Calculations on MoVS4 (P-6m2) with PBE+D3(BJ) yield a density of states within about 0.2 eV of the Fermi energy of 0.302 states/eV per atom, a spin polarization ratio near the Fermi energy of -37.85 % and a max. atomic spin moment m$_s$ of 0.679 Bohr magnetons. With DFT-PBEsol, we obtain for O3-NaScO$_2$ (+3% biaxial (0001) strain at constant perpendicular cell length) a frequency of the lowest Γ-point optical mode (negative values denote imaginary frequencies) of 146.4 cm⁻¹, a one-third of the trace of the high-frequency dielectric tensor of 3.894, a n$_∞$ (orientational average) of 1.973 and a n$_e$ − n$_o$ of -0.300. With DFT-r2SCAN, we obtain for L10 NiFe (P4/mmm) (+1% biaxial strain in the (001) plane) a cell volume per atom of 11.3 A^3/atom. Experiment gives unstrained NiFe (P4/mmm) a volume of 11.49 Å³/atom (diffraction). With DFT-r2SCAN, we obtain for γ-Ca$_2$SiO$_4$ (Pnma, #62) (under biaxial strain of -1.5% in the (001) plane) a distance from Si to its farthest first-shell neighbor of 1.654 Å and a lattice strain perpendicular to the (001) planes of 1.130 %.